How well do first-principles methods describe C11b Hf2Cu?

Volume. Measurements give 18.64 Å³/atom (diffraction). Calculations give 19.01 Å³/atom with PBE0, 18.87 Å³/atom with PBE, 18.69 Å³/atom with PET-OMat (a learned potential that was trained on PBE), at its own relaxed structure and not DFT's, 19.01 Å³/atom with rVV10, 19 Å³/atom with HSE06, 18.11 Å³/atom with vdW-DF-cx, 18.16 Å³/atom with OFR2, 18.69 Å³/atom with PET-OMat-S (machine-learned potential), 18.31 Å³/atom with r²SCAN+rVV10, 18.53 Å³/atom with r²SCAN, 17.46 Å³/atom with LDA, 18.02 Å³/atom with PBEsol, 18.03 Å³/atom with vdW-DF-C09 and 18.33 Å³/atom with optB86b-vdW.

Melting point. Experiment gives 1583 K. Calculations give 1513 K with PBEsol.

Lattice constant c. In the lab it is 11.133 Å (diffraction). Calculations give 11.04 Å with OFR2, 11.12 Å with r²SCAN+D4, 11.31 Å with BLYP, 11.31 Å with HSE06, 10.85 Å with LDA, 11 Å with PBEsol, 11.2 Å with rVV10, 11.16 Å with r²SCAN-L, 10.99 Å with MS2, 11.32 Å with PBE0, 11 Å with revTPSS, 11.13 Å with r²SCAN, 11.06 Å with optB86b-vdW and 11.05 Å with vdW-DF3-opt2.

Lattice constant a. Experiment gives 3.164 Å (C11b), 3.17 Å (MoSi2 type) and 3.17 Å (X-ray powder diffraction). Calculations give 3.175 Å with HSE06, 3.132 Å with SCAN, 3.153 Å with vdW-DF3-opt2, 3.179 Å with PBE, 3.217 Å with BLYP, 3.153 Å with r²SCAN+D4, 3.137 Å with PBEsol, 3.196 Å with B3LYP, 3.109 Å with LDA, 3.175 Å with PBE0, 3.14 Å with revTPSS, 3.155 Å with r²SCAN, 3.206 Å with LAK and 3.169 Å with r²SCAN-L.